DFT results

formula, symmetry, system, functional, remark, K0 [GPa], measured
orthorhombic perovskite SZO, Pnma, -, DFT-PBEsol, -, 158, "bulk modulus 157 GPa (powder, quoted from McKnight et al. and Knight and Bull)"
Ga8P7Sb, Cm, -, PET-OMat-S (machine-learned potential), -, 68, -
cubic Li3Bi, Fm-3m, -, DFT-PBE, -, 28, -
Ba2LuNbO6, Fm-3m, -, MACE-MPA-0 (machine-learned potential), -, 144, -
MgZnSi4O10, Amm2, -, SevenNet-0 (machine-learned potential), -, 150, -
D022 vanadium trialuminide, I4/mmm, -, DFT (LDA), -, 133, -
L12 Fe3Ga, Pm-3m, -, DFT-PBEsol, -, 189, -
Ba2MnMoSe6, I4/m, -, PET-OMat-S (machine-learned potential), not the ground state, 44, -
Bi4PO4I, C2/m, -, SevenNet-l3i5 (machine-learned potential), -, 47, -
lutetium tantalate (LuTaO4), I-4m2, -, DFT-PBEsol, -, 175, -
Al, Fm-3m, started as I4/mmm, DFT (LDA), -, 84, bulk modulus 70 GPa (approximate)
CrMnZnAl9, P-6m2, -, SevenNet-0 (machine-learned potential), -, 98, -